Computed values

TlHf2C MAX phase, +1.5% uniaxial strain parallel to [0001] by PET-OMAD-S (machine-learned potential) → atomic volume 18 Å^3/atom
Zr2SnSe3Te2S (#8) by rev-vdW-DF2 → atomic volume 27 Å^3/atom
Ga2AlTi6N3 (#12) by PET-MAD-S 1.6 (machine-learned potential) → atomic volume 13 Å^3/atom
chalcopyrite GaAgS2, (100)-plane biaxial strain: +0.8% by MACE-MPA-0+D3(BJ) (machine-learned potential) → atomic volume 21 Å^3/atom [experimental value: unstrained GaAgS2 (I-42d): volume 21.15 Å³/atom (diffraction)]
CuRuMo (#107) by MACE-MPA-0 (machine-learned potential) → atomic volume 14 Å^3/atom
layered perovskite Sr2MoO4 (I4/mmm) by DFT (PBEsol) → atomic volume 14 Å^3/atom
Ag2Rb5KBr4 (#12), -2.25% uniaxial strain parallel to [100] by hybrid DFT (HSE06) → atomic volume 44 Å^3/atom
AlWO4 (#12), (100)-plane biaxial strain: +3% by DFT (PBEsol) → atomic volume 10 Å^3/atom [experimental value: unstrained AlWO4 (C2/m): volume 9.78 Å³/atom (diffraction)]
argyrodite Li6PO5Cl by rSCAN → atomic volume 11 Å^3/atom
ordered Sn0.5Ge0.5 (#4) by DFT (r2SCAN) → atomic volume 26 Å^3/atom
ordered CoAl0.75Ga0.25 (#123), pressurized to 10 GPa by HSEsol → atomic volume 10 Å^3/atom
Co6CdCu2Si3 (Cmmm) by PET-OMat-S (machine-learned potential) → atomic volume 12 Å^3/atom
NbAu7 (Fm-3m) by hybrid DFT (HSE06) → atomic volume 18 Å^3/atom
NiAs-type BeTe (P63/mmc), at 5 GPa by PET-OMAD-S (machine-learned potential) → atomic volume 18 Å^3/atom
TaKO3 (#221) by hybrid DFT (HSE06) → atomic volume 13 Å^3/atom [experimental value: volume 12.69 Å³/atom (298 K, diffraction)]
CsCl-type AlIr, pressurized to 16 GPa by MACE-MPA-0 (machine-learned potential) → atomic volume 13 Å^3/atom
AlW2C (#194) by hybrid DFT (HSE06) → atomic volume 13 Å^3/atom
corundum-type Nb2Mg4O9 by MACE-MPA-0 (machine-learned potential) → atomic volume 11 Å^3/atom [experimental value: volume 10.79 Å³/atom (diffraction)]
alpha-Mg2C3 by DFT (r2SCAN) → atomic volume 12 Å^3/atom
SnMgCl6 (#149) by hybrid DFT (HSE06) → atomic volume 24 Å^3/atom
C5H13N3O3 (#2), (001)-plane biaxial strain: -2% by r2SCAN+rVV10 → atomic volume 8 Å^3/atom [experimental value: unstrained C5H13N3O3 (P-1): volume 9.02 Å³/atom (120 K, diffraction)]
Sn2Fe2Ca2C (#12) by DFT (PBEsol) → atomic volume 19 Å^3/atom
V2Ca3O8 (#12), -1.5% uniaxial strain parallel to [010] by DFT (r2SCAN) → atomic volume 13 Å^3/atom
Ti4MgCaO10 (#38), +1% uniaxial strain parallel to [001] by hybrid DFT (HSE06) → atomic volume 14 Å^3/atom
RhPrSi (#129) by DFT (r2SCAN) (remark: doubtful: the cell isn't fully relaxed) → atomic volume 20 Å^3/atom
ordered ScAs0.5Sb0.5 (#166) by MACE-MPA-0 (machine-learned potential) → atomic volume 23 Å^3/atom
Ni2FeGe (#225) by DFT (r2SCAN) → atomic volume 12 Å^3/atom
FeNi2Au (R-3m), -0.75% biaxial strain in the (0001) plane by CHGNet 0.3.0 (machine-learned potential) → atomic volume 13 Å^3/atom
Ag2ScNaCl6 (#146), pressurized to 6 GPa by DFT (PBEsol) → atomic volume 20 Å^3/atom
Ru5Ir (Cmmm) by N12 → atomic volume 14 Å^3/atom
MnZnF4 (Pnc2) by hybrid DFT (HSE06) (remark: not the ground state) → atomic volume 12 Å^3/atom
NaRhS2 (R3m) by BEEF-vdW → atomic volume 18 Å^3/atom